According to r²SCAN+U, LiFeMoO4Cl (space group No. 11) has a largest local moment of 3.39 μ_B, a magnetic polarization J of 0.00 T and an energy of the lowest non-ferromagnetic order relative to the ferromagnetic state of -21 meV per magnetic atom.

At the r2SCAN level, Na7Ti13O26 (space group No. 2) (remark: the magnetic order is undecided) shows a largest local moment of 0.52 μ_B, a magnetic polarization J of 0.15 T and an energy of the lowest non-ferromagnetic order relative to the ferromagnetic state of 1 meV per magnetic atom.

At the r²SCAN+U+rVV10 level, CaFe2Cl8 (space group No. 15) shows a largest local moment of 3.87 μ_B, a magnetic polarization J of 0.00 T and an energy of the lowest non-ferromagnetic order relative to the ferromagnetic state of -5 meV per magnetic atom.

At the r2SCAN level, MnFeCo2 (space group P4/mmm) shows a largest local moment of 3.12 μ_B, a magnetic polarization J of 2.30 T, an absolute value of the spin polarization at EF of 51 % and an energy of the lowest non-ferromagnetic order relative to the ferromagnetic state of 191 meV per magnetic atom.

According to r2SCAN, Mn2VO5 (space group No. 62) (remark: the magnetic order is undecided) has a largest local moment of 4.03 μ_B, a magnetic polarization J of 0.12 T and an energy of the lowest non-ferromagnetic order relative to the ferromagnetic state of -22 meV per magnetic atom.

At the r2SCAN level, CaCo2Ga3 (space group No. 63) shows a largest local moment of 1.46 μ_B, a magnetic polarization J of 0.00 T, an absolute value of the spin polarization at EF of 0.00 % and an energy of the lowest non-ferromagnetic order relative to the ferromagnetic state of -18 meV per magnetic atom.

According to r²SCAN+rVV10, Tm13In2 (space group No. 2) (remark: 4f moments left out; the magnetic order is undecided) has a largest local moment of 0.19 μ_B, a magnetic polarization J of 0.00 T, an absolute value of the spin polarization at EF of 0.00 % and an energy of the lowest non-ferromagnetic order relative to the ferromagnetic state of -3 meV per magnetic atom.

At the r²SCAN+U+rVV10 level, Li8Fe4O11 (space group P1) shows a largest local moment of 3.93 μ_B, a magnetic polarization J of 0.00 T and an energy of the lowest non-ferromagnetic order relative to the ferromagnetic state of -22 meV per magnetic atom.

At the r²SCAN+rVV10 level, LaCrSe3 (space group No. 62) shows a largest local moment of 2.89 μ_B, a magnetic polarization J of 0.00 T and an energy of the lowest non-ferromagnetic order relative to the ferromagnetic state of -3 meV per magnetic atom.

At the revTPSS level, CsCl-type MnHg (space group Pm-3m) shows a largest local moment of 3.85 μ_B, a magnetic polarization J of 0.00 T, an absolute value of the spin polarization at EF of 0.00 % and an energy of the lowest non-ferromagnetic order relative to the ferromagnetic state of -111 meV per magnetic atom. Experiment gives it an ordered moment of 3.7 μB (powder, for Mn, neutron diffraction).

According to r²SCAN+U, Sr2FePdO6 (space group R-3) has a largest local moment of 3.76 μ_B, a magnetic polarization J of 0.00 T, an absolute value of the spin polarization at EF of 0.00 % and an energy of the lowest non-ferromagnetic order relative to the ferromagnetic state of -45 meV per magnetic atom.

According to r2SCAN, BiMoO4 (space group No. 52) (remark: the magnetic order is undecided) has a largest local moment of 0.48 μ_B, a magnetic polarization J of 0.13 T and an energy of the lowest non-ferromagnetic order relative to the ferromagnetic state of 3 meV per magnetic atom.

At the r2SCAN level, MgAlCrS4 (space group No. 74) shows a largest local moment of 2.78 μ_B, a magnetic polarization J of 0.00 T and an energy of the lowest non-ferromagnetic order relative to the ferromagnetic state of -7 meV per magnetic atom.

At the r²SCAN+U level, NiMnO2F2 (space group No. 13) shows a largest local moment of 2.51 μ_B, a magnetic polarization J of 0.00 T and an energy of the lowest non-ferromagnetic order relative to the ferromagnetic state of -18 meV per magnetic atom.

At the r2SCAN level, Bi5Ru2O12 (space group No. 12) shows a largest local moment of 1.25 μ_B, a magnetic polarization J of 0.00 T and an energy of the lowest non-ferromagnetic order relative to the ferromagnetic state of -75 meV per magnetic atom.

At the r2SCAN level, ZnTi2VN2 (space group No. 194) shows a largest local moment of 1.25 μ_B, a magnetic polarization J of 0.00 T, an absolute value of the spin polarization at EF of 0.00 % and an energy of the lowest non-ferromagnetic order relative to the ferromagnetic state of -83 meV per magnetic atom.

At the r²SCAN+U level, CuCdF4 (space group I4/mcm) shows a largest local moment of 0.79 μ_B, a magnetic polarization J of 0.00 T and an energy of the lowest non-ferromagnetic order relative to the ferromagnetic state of -1 meV per magnetic atom.

At the r²SCAN+U level, CuVSbO6 (space group No. 7) shows a largest local moment of 0.69 μ_B, a magnetic polarization J of 0.00 T and an energy of the lowest non-ferromagnetic order relative to the ferromagnetic state of -8 meV per magnetic atom.

At the r2SCAN level, Fe8Al (space group No. 139) shows a largest local moment of 2.77 μ_B, a magnetic polarization J of 2.24 T, an absolute value of the spin polarization at EF of 47 % and an energy of the lowest non-ferromagnetic order relative to the ferromagnetic state of 220 meV per magnetic atom.

At the r2SCAN level, Cu2WO5 (space group No. 12) shows a largest local moment of 0.64 μ_B, a magnetic polarization J of 0.00 T and an energy of the lowest non-ferromagnetic order relative to the ferromagnetic state of -13 meV per magnetic atom.

At the r2SCAN level, Fe4CoB2P (space group No. 140) shows a largest local moment of 2.12 μ_B, a magnetic polarization J of 1.45 T, an absolute value of the spin polarization at EF of 55 % and an energy of the lowest non-ferromagnetic order relative to the ferromagnetic state of 6 meV per magnetic atom. In experiments on Fe4CoB2P (alloy, tetragonal Cr5B3 type, I4/mcm), the saturation moment per atom is 0.8387 μB (5 K, SQUID magnetometry).

According to r2SCAN, Sc2Fe3Al (space group R-3m) has a largest local moment of 2.43 μ_B, a magnetic polarization J of 0.00 T, an absolute value of the spin polarization at EF of 0.00 % and an energy of the lowest non-ferromagnetic order relative to the ferromagnetic state of -26 meV per magnetic atom.

At the r2SCAN level, Y5Al2Te2 (space group No. 64) shows a largest local moment of 0.38 μ_B, a magnetic polarization J of 0.14 T, an absolute value of the spin polarization at EF of 57 % and an energy of the lowest non-ferromagnetic order relative to the ferromagnetic state of 11 meV per magnetic atom.

At the r²SCAN+rVV10 level, Fe3Ge (space group Pm-3m) shows a largest local moment of 2.71 μ_B, a magnetic polarization J of 1.86 T, an absolute value of the spin polarization at EF of 19 % and an energy of the lowest non-ferromagnetic order relative to the ferromagnetic state of 158 meV per magnetic atom. In the lab, Fe3Ge (Pm-3m) shows an ordered moment of 2.2 μB (for Fe, by magnetisation measurements) and a saturation moment per atom of 1.65 μB (cubic L1_2 (ε1), 0 K).

At the r2SCAN level, MnCoCuGe2 (space group P3m1) shows a largest local moment of 3.54 μ_B, a magnetic polarization J of 0.00 T, an absolute value of the spin polarization at EF of 0.00 % and an energy of the lowest non-ferromagnetic order relative to the ferromagnetic state of -35 meV per magnetic atom.

According to r2SCAN, EuCuTeF (space group No. 129) (remark: the magnetic order is undecided) has a largest local moment of 6.76 μ_B, a magnetic polarization J of 1.01 T and an energy of the lowest non-ferromagnetic order relative to the ferromagnetic state of 0.0 meV per magnetic atom.

At the r2SCAN level, HfCrAl (space group No. 38) shows a largest local moment of 2.92 μ_B, a magnetic polarization J of 0.27 T and an absolute value of the spin polarization at EF of 6 %.

According to r²SCAN+U, SrCaMnO4 (space group No. 107) has a largest local moment of 2.51 μ_B, a magnetic polarization J of 0.00 T and an energy of the lowest non-ferromagnetic order relative to the ferromagnetic state of -61 meV per magnetic atom.

According to r2SCAN, Ba2NiOsO6 (space group No. 164) (remark: the magnetic order is undecided) has a largest local moment of 1.73 μ_B, a magnetic polarization J of 0.23 T, an absolute value of the spin polarization at EF of 100 % and an energy of the lowest non-ferromagnetic order relative to the ferromagnetic state of -5 meV per magnetic atom. Measurements on it find an ordered moment of 1.47 μB (for Ni, 5 K, neutron powder diffraction) and a saturation moment per atom of 0.071 μB (powder, 5 K, SQUID isothermal magnetization).

At the r2SCAN level, Ca3Hg (space group Pnma) (remark: the magnetic order is undecided) shows a largest local moment of 0.11 μ_B, a magnetic polarization J of 0.00 T and an absolute value of the spin polarization at EF of 52 %.

At the r2SCAN level, ZnNiSi2O6 (space group C2/c) shows a largest local moment of 1.68 μ_B, a magnetic polarization J of 0.00 T and an energy of the lowest non-ferromagnetic order relative to the ferromagnetic state of -1 meV per magnetic atom.

At the r2SCAN level, Mg8V5O16 (space group No. 1) shows a largest local moment of 1.46 μ_B, a magnetic polarization J of 0.04 T and an energy of the lowest non-ferromagnetic order relative to the ferromagnetic state of -16 meV per magnetic atom.